{"compound": "intermetallic TiNbRu₃Al", "space_group": "Amm2", "method": "PET-MAD-S 1.6 (machine-learned potential)", "shear modulus (Hill average) [GPa]": 109.4, "Young's modulus (Hill average) [GPa]": 276.4, "Poisson's ratio (Hill average)": 0.264, "longitudinal speed of sound in a polycrystal [km/s]": 6.194, "transverse speed of sound in a polycrystal [km/s]": 3.509, "elastic Debye temperature [K]": 474.5}
{"compound": "gallium scandium indium nitride (Ga₂Sc₃InN₆)", "space_group": "P1", "method": "PET-OMat-S (machine-learned potential)", "shear modulus (Hill average) [GPa]": 53.87, "Young's modulus (Hill average) [GPa]": 142.9, "highest zone-centre vibration of the computed cell [cm⁻¹]": 604.8, "energy of mixing from GaIn2N3 and GaSc2N3 in the Imm2 structure [meV/atom]": 2.013, "Poisson's ratio (Hill average)": 0.327, "longitudinal speed of sound in a polycrystal [km/s]": 6.662}
{"compound": "Mg₄As₃P₅", "space_group": "P1", "method": "MACE-MPA-0 (machine-learned potential)", "shear modulus (Hill average) [GPa]": 16.22, "Young's modulus (Hill average) [GPa]": 44.32, "highest zone-centre vibration of the computed cell [cm⁻¹]": 369.8, "energy of mixing from MgP2 and MgAs2 in the Pna21 structure [meV/atom]": 27.07, "Poisson's ratio (Hill average)": 0.366, "longitudinal speed of sound in a polycrystal [km/s]": 5.363}
{"compound": "Cd₄Zn₆SeS₃Te₆", "space_group": "Cm", "method": "PET-MAD-S 1.6+D3(BJ) (machine-learned potential)", "shear modulus (Hill average) [GPa]": 19.95, "Young's modulus (Hill average) [GPa]": 52.96, "highest zone-centre vibration of the computed cell [cm⁻¹]": 312.9, "energy of mixing from Cd2Zn3S2Te3 and Cd2Zn3Se2Te3 in the R3m structure [meV/atom]": -5.464, "Poisson's ratio (Hill average)": 0.327, "longitudinal speed of sound in a polycrystal [km/s]": 3.765}
{"compound": "gallium aluminum nitride (Ga₄Al₃N₇)", "space_group": "Cm", "method": "PET-OMat-S (machine-learned potential)", "shear modulus (Hill average) [GPa]": 114.5, "Young's modulus (Hill average) [GPa]": 282.9, "Poisson's ratio (Hill average)": 0.235, "Vickers hardness (empirical estimate) [GPa]": 17.30}
{"compound": "cubic SRO", "space_group": "Pm3̄m", "method": "GGA-PBEsol", "remark": "doubtful", "shear modulus (Hill average) [GPa]": 81.03, "Young's modulus (Hill average) [GPa]": 211.6, "elastic constant C11 [GPa]": 315.7, "elastic constant C12 [GPa]": 113.9, "elastic constant C44 [GPa]": 69.95, "Poisson's ratio (Hill average)": 0.305, "expt.": "SrRuO3 (Pnma): shear modulus 60.1 GPa (sound velocities), Young's modulus 161 GPa (sound velocities), Poisson's ratio 0.343 (polycrystal, 97% dense, ultrasonic pulse-echo)"}
{"compound": "strontium calcium cadmium phosphide (Sr₃CaCd₄P₆)", "space_group": "Cm", "method": "PET-OMAD-S (machine-learned potential)", "shear modulus (Hill average) [GPa]": 33.29, "Young's modulus (Hill average) [GPa]": 83.01, "highest zone-centre vibration of the computed cell [cm⁻¹]": 411.4, "energy of mixing from Sr2Cd2P3 and Ca2Cd2P3 in the C2/m structure [meV/atom]": 8.263, "Poisson's ratio (Hill average)": 0.247, "longitudinal speed of sound in a polycrystal [km/s]": 4.533}
{"compound": "Ba₃Al₂GeSi", "space_group": "Imm2", "method": "PET-MAD-S 1.6 (machine-learned potential)", "shear modulus (Hill average) [GPa]": 23.38, "Young's modulus (Hill average) [GPa]": 57.99, "Poisson's ratio (Hill average)": 0.240, "longitudinal speed of sound in a polycrystal [km/s]": 4.016, "transverse speed of sound in a polycrystal [km/s]": 2.348, "elastic Debye temperature [K]": 244.9}
{"compound": "ZnPb3S4", "space_group": "Pm-3m", "method": "SevenNet-l3i5 (machine-learned potential)", "shear modulus (Hill average) [GPa]": 28.13, "Young's modulus (Hill average) [GPa]": 72.17, "highest zone-centre vibration of the computed cell [cm⁻¹]": 153.1, "Poisson's ratio (Hill average)": 0.283, "longitudinal speed of sound in a polycrystal [km/s]": 3.701, "transverse speed of sound in a polycrystal [km/s]": 2.036}
{"compound": "cesium rubidium sodium arsenide (CsRb₃Na₂As₂)", "space_group": "P3m1", "method": "GGA-PBEsol", "shear modulus (Hill average) [GPa]": 8.26, "Young's modulus (Hill average) [GPa]": 20.63, "highest zone-centre vibration of the computed cell [cm⁻¹]": 148.1, "energy of mixing from Rb2NaAs and Cs2NaAs in the P63/mmc structure [meV/atom]": 3.126, "Poisson's ratio (Hill average)": 0.248, "longitudinal speed of sound in a polycrystal [km/s]": 2.705}
{"compound": "cesium silver bismuth chloride (CsAgBiCl₆)", "space_group": "C2", "method": "SevenNet-0 (machine-learned potential)", "shear modulus (Hill average) [GPa]": 5.62, "Young's modulus (Hill average) [GPa]": 14.58, "Poisson's ratio (Hill average)": 0.297, "longitudinal speed of sound in a polycrystal [km/s]": 2.469, "transverse speed of sound in a polycrystal [km/s]": 1.327, "elastic Debye temperature [K]": 130.9}
{"compound": "Ir₂BiAsS₂", "space_group": "P2₁", "method": "PET-OMAD-S (machine-learned potential)", "shear modulus (Hill average) [GPa]": 86.02, "Young's modulus (Hill average) [GPa]": 217.6, "highest zone-centre vibration of the computed cell [cm⁻¹]": 379.3, "energy of mixing from IrBiS and IrAsS in the P213 structure [meV/atom]": 53.59, "Poisson's ratio (Hill average)": 0.265, "longitudinal speed of sound in a polycrystal [km/s]": 4.852}